DFT results

According to rSCAN, ordered Ge0.5Si2.5N4 (Pm) ((001)-plane biaxial strain: +1%) has a calculated bandgap of 4.52 eV. In experiments on ScCu (Pm-3m), the volume is 17.26 Å³/atom (diffraction). According to DFT (PBE), B2 ScCu (Pm-3m) has an atomic volume of 17.3 Å3/atom. According to SevenNet-0 (machine-learned potential), Sc2InAlO6 (R3) has a formation energy from the elements of -2.90 eV/atom. At the DFT (PBE) level, Mo1 N1 Ti1 (I-4m2) ((001)-plane biaxial strain: -1.6%) shows an atomic volume of 11.9 Å3/atom.